Simulation summary

Experimentally, KMnF3 (Pm-3m) has an ordered moment of 5.1 μB (perovskite, for Mn, neutron diffraction). cubic potassium manganese fluoride was studied in optB88-vdW, where its spin moment of Mn equals 4.11 μB.
Experimentally, AgInTe2 (I-42d) has a smallest direct gap of 1.12 eV (300 K, absorption). Within hybrid DFT (HSE06), AgInTe2 (space group I-42d) (on the r2SCAN+rVV10 structure) is found to have a calculated least direct gap of 0.99 eV.
In experiments on RhAs3 (Im-3), the volume is 18.86 Å³/atom (diffraction). rhodium triarsenide (space group Im$\bar{3}$) was studied in optB88-vdW, where its volume equals 19.7 Å³ per atom.
Within OFR2, NbAu$_2$ (space group P6/mmm) is found to have a formation energy of -0.19 eV per atom.
bertrandite Be$_4$Si$_2$O$_7$(OH)$_2$ was studied in B3LYP, where its calculated band gap equals 7.93 eV.
Experiment gives Be2SiO4 (R-3) a shear modulus of 98.9 GPa (isotropic average of measured elastic constants), a C11 of 341.9 GPa (phenacite, single crystal, 298 K), a C12 of 148 GPa (phenacite, single crystal, 298 K) and a C13 of 136 GPa. Within r2SCAN+D4, beryllium silicate (space group R$\bar{3}$) is found to have an isotropic shear modulus of 105 GPa, an isotropic Young's modulus of 266 GPa, an isotropic Poisson's ratio of 0.271, an elastic constant C11 of 338 GPa, an elastic constant C12 of 143 GPa and an elastic constant C13 of 92.3 GPa.
Experiment gives ZrO2 (monoclinic, P21/c) a formation enthalpy of -1101 kJ/mol. fluorite zirconia was studied in SCAN, where its formation energy equals -3.74 eV per atom.
Measurements on C (Fd-3m) find a smallest direct gap of 7.3 eV (ultraviolet reflectance with Kramers-Kronig analysis). Within DD-RSH-CAM, diamond (carbon) (r2SCAN-optimized structure) is found to have a calculated least direct gap of 7.44 eV.
In experiments on HfAl2 (P63/mmc), a = 5.25, c = 8.68 Å. Within revPBE+D3, C14 HfAl2 (space group P63/mmc) is found to have a lattice constant a of 5.181 Å and a lattice constant c of 8.563 Å.
Within revPBE, strontium hexaboride (space group Pm$\bar{3}$m) is found to have a volume of 10.7 Å³ per atom.
KSb5S8 (space group Pc) was studied in SCAN, where its formation energy equals -0.43 eV per atom.
Experimentally, CoO (Fm-3m) has an ordered moment of 3.8 μB (NaCl type, for Co, extrapolated to 0 K). Within HSEsol, rocksalt cobalt(II) oxide (space group Fm$\bar{3}$m) is found to have a spin moment of Co of 2.58 μB.
When Co3S4 (Fd-3m) is measured, the volume is 14.84 Å³/atom (diffraction). Co3S4 (space group Fd-3m) was studied in PET-OMat (a learned potential that was trained on PBE), at its own relaxed structure and not DFT's, where its volume equals 14.3 Å³ per atom.
Within PBE+D3, Co$_3$Al$_2$Si$_3$O$_{12}$ garnet (remark: D3 may have made this false) is found to have an elastic constant C33 of 293 GPa, an elastic constant C44 of 84.5 GPa and an elastic constant C66 of 84.5 GPa.
As measured, SmScO3 (Pnma) has a band gap of 5.55 eV (film, ellipsometry). Within PBE0, orthorhombic perovskite samarium scandate (r2SCAN-optimized structure) (remark: 4f levels left out) is found to have a calculated band gap of 6.99 eV.
In experiments on In6S7 (P21/m), the volume is 22.86 Å³/atom (diffraction). hexaindium heptasulfide (space group P2$_1$/m) was studied in AM05, where its volume equals 22.9 Å³ per atom.